DFT results

GePb2Sn2 [#44]
functional: r2SCAN+rVV10
cell volume per atom: 34.8 Å3/atom

ZrHf3O8 [Immm]
functional: DFT (PBEsol)
cell volume per atom: 12.4 Å3/atom

CoF7TlZr [#63]
functional: PBE+U
cell volume per atom: 15.1 Å3/atom

MnSe2 [#205]
functional: DFT (PBEsol)
cell volume per atom: 16.2 Å3/atom

anticotunnite Rb2S
functional: DFT-LDA
cell volume per atom: 31.7 Å3/atom
experiment: Rb2S (Fm-3m): volume = 37.31 Å³/atom (diffraction)

Ge2ZrHfO6 [P4/mmm]
functional: r2SCAN meta-GGA
cell volume per atom: 13.7 Å3/atom

VTi2NbSi8 [Amm2]
functional: DFT (PBE)
cell volume per atom: 14.3 Å3/atom

α-PbO2-type SnO2 [Pbcn]
functional: DFT (PBE)
cell volume per atom: 12.4 Å3/atom
experiment: SnO2 (P42/mnm): volume = 11.91 Å³/atom (diffraction)

delafossite AlCuO2 [#166], biaxially strained by -1.6% in the (0001) plane
functional: WC
cell volume per atom: 9.7 Å3/atom
experiment: unstrained AlCuO2 (R-3m): volume = 10.04 Å³/atom (diffraction)

BiLi2O6Sb [#146]
functional: PET-OMAD-S+D3(BJ) (machine-learned potential)
cell volume per atom: 11.4 Å3/atom

In2GaAl3N6 [P31m], +2.4% uniaxial strain along [0001]
functional: DFT (PBE)
cell volume per atom: 12.7 Å3/atom

Hf2Zr3S7Se3 [P3m1], +1.5% biaxial strain in the (0001) plane
functional: rev-vdW-DF2
cell volume per atom: 23.6 Å3/atom

Al3PAsSb [Cm]
functional: PET-MAD-S 1.6+D3(BJ) (machine-learned potential)
cell volume per atom: 23.7 Å3/atom

ordered In0.75Al0.25P [#8], -2.4% uniaxial deformation along [001]
functional: DFT (PBE)
cell volume per atom: 24.5 Å3/atom

siderite (FeCO3) [R-3c], -1.5% uniaxial strain along [1-100]
functional: PET-OMat-S (machine-learned potential)
cell volume per atom: 10.1 Å3/atom
experiment: unstrained FeCO3 (R-3c): volume = 9.75 Å³/atom (diffraction)

GaO6Sr2V [#123]
functional: PET-OMat-S (machine-learned potential)
cell volume per atom: 12.0 Å3/atom

CoNi3Si8 [R-3m]
functional: GFN1-xTB (tight binding)
cell volume per atom: 14.5 Å3/atom

MoSn3S8 [R-3m], +2.4% biaxial strain in the (0001) plane
functional: DFT (PBE)
cell volume per atom: 24.9 Å3/atom

Mn2ReCSn [P4/mmm], +0.5% biaxial strain in the (001) plane
functional: MACE-MPA-0 (machine-learned potential)
cell volume per atom: 12.9 Å3/atom

LaGdCr2O6 [P4/mmm]
functional: PBE+U
cell volume per atom: 11.8 Å3/atom

S7Sr3Ta2 [#12], pressurized to 1 GPa
functional: r2SCAN+rVV10
cell volume per atom: 23.0 Å3/atom

CSiSn [#8]
functional: DFT (PBE)
cell volume per atom: 18.6 Å3/atom

NbO8TaY2 [#5], biaxially strained by -0.75% in the (100) plane
functional: DFT (PBEsol)
cell volume per atom: 12.0 Å3/atom

AuCuPd [#10]
functional: EAM (force field)
remark: doubtful: it relaxed to a cell whose proportions differ from the given one's by over 8%
cell volume per atom: 14.7 Å3/atom